| Compound | Space group | Case | expt. | Theory | Remark | Result |
|---|---|---|---|---|---|---|
| In5GaAs2Sb4 | C2 | - | - | HISS | - | computed VBM–CBM gap 0.51 eV |
| trigonal MoAlGe | No. 153 | on the lattice of MoSiGe | - | DFT (LDA) | - | D(E) averaged from about 0.2 eV below to about 0.2 eV above EF 0.584 states/eV per atom |
| orthorhombic Hf2B3C | No. 44 | - | - | PET-OMAD-S (machine-learned potential) | - | polycrystalline shear modulus in the Voigt-Reuss-Hill approximation 200.1 GPa; VRH Young's modulus 471.6 GPa; Poisson's ratio from the Hill-averaged bulk and shear moduli 0.178; longitudinal wave velocity of the polycrystalline aggregate 6.585 km s⁻¹; transverse wave speed cT in a polycrystalline solid 4.121 km s⁻¹; Debye temperature (elastic) 639.7 K |
| orthorhombic Sc2Se2Te | No. 71 | +0.5% biaxial strain in the (100) plane | - | PET-OMat-S (machine-learned potential) | - | strain energy Es 0.426 meV per atom; average in-plane stress (σxx + σyy)/2 (tensile > 0) 0.504 GPa |
| In4PAsSb2 | R3m | at 1 GPa | - | MACE-MPA-0+D3(BJ) (machine-learned potential) | without LO-TO splitting | maximum zone-center phonon frequency (no LO-TO splitting) 296 cm⁻¹ |
| cubic copper germanide (Cu3Ge) | No. 221 | - | - | DFT-r2SCAN | - | bulk resistivity at room temperature 5.9 μΩ·cm |
| rhombohedral AgLi4NBr2 | No. 166 | - | - | DFT (LDA) | doubtful: it includes the strain energy of another functional's geometry | ΔHf -0.84 eV per atom |
| rhombohedral Sc2ZnAl3 | No. 166 | -0.75% biaxial strain in the (0001) plane | - | PET-OMat-S (machine-learned potential) | - | volume per atom 17.6 Å3/atom |
| cubic gold (Au) | No. 229 | - | - | DFT (LDA) | - | D(E) averaged from about 0.2 eV below to about 0.2 eV above EF 0.288 states/eV per atom; average vF 13.75 10⁵ m/s |
| tetragonal AlGa2PAs2 | No. 119 | +3% uniaxial strain along [100], other dimensions held | - | TPSSh | - | computed VBM–CBM gap 1.76 eV |
| orthorhombic-II zirconia | - | - | ZrO2 (phase not stated): static permittivity = 25 | DFT-r2SCAN | - | static dielectric constant ε0 27.9 |
| tetragonal titanium diantimonide (TiSb2) | No. 129 | - | - | MS1 | - | ΔHf -0.29 eV per atom |
| cubic Cs2PdH6 | No. 225 | at 3 GPa | - | DFT-r2SCAN | - | static dielectric constant ε0 5.0 |
| cubic NiZrF6 | No. 225 | - | - | DFT-r2SCAN | - | volume per atom 16.0 Å3/atom |
| Cu2O | Pn-3m | -1.5% uniaxial strain along [110] | unstrained Cu2O (Pn-3m): volume = 12.97 Å³/atom (diffraction) | rigid-ion Morse (force field) | - | volume per atom 12.9 Å3/atom |
| hexagonal LaPtGe | No. 194 | - | - | DFT (LDA) | - | D(E) averaged from about 0.2 eV below to about 0.2 eV above EF 0.947 states/eV per atom |
| rhombohedral Sc5C | No. 166 | - | - | SG4 | - | ΔHf -0.20 eV per atom |
| orthorhombic BeZn2Se3 | No. 44 | on the lattice of BeZn2S3 | - | HISS+SOC | - | computed VBM–CBM gap 3.43 eV |
| monoclinic BaCaH2O2At2 | No. 8 | - | - | DFT-r2SCAN | - | lowest zone-center optical phonon frequency (negative if imaginary) 30.22 cm⁻¹ |
| monoclinic Zn2Pb2AsP2Sb | No. 5 | - | - | DFT-PBEsol | - | compression modulus 55 GPa |
| CrPt2 | Immm | - | - | PET-OMat-S (machine-learned potential) | not the ground state | compression modulus 166 GPa |
| tetragonal Sr2FeO2F2 | No. 139 | - | - | r2SCAN+rVV10 | - | ΔHf -3.10 eV per atom |
| Zr2CoNi | P21/m | at 12 GPa | - | r2SCAN-L | - | computed VBM–CBM gap 0.00 eV |
| rhombohedral ordered Mg0.8Zn0.2Se | No. 160 | - | - | DFT-PBEsol | - | harmonic mean of the directional hole effective masses 0.452 m₀; polycrystalline shear modulus in the Voigt-Reuss-Hill approximation 16.65 GPa; VRH Young's modulus 45.03 GPa; elastic stiffness coefficient c11 78.12 GPa; elastic stiffness coefficient c12 38.70 GPa |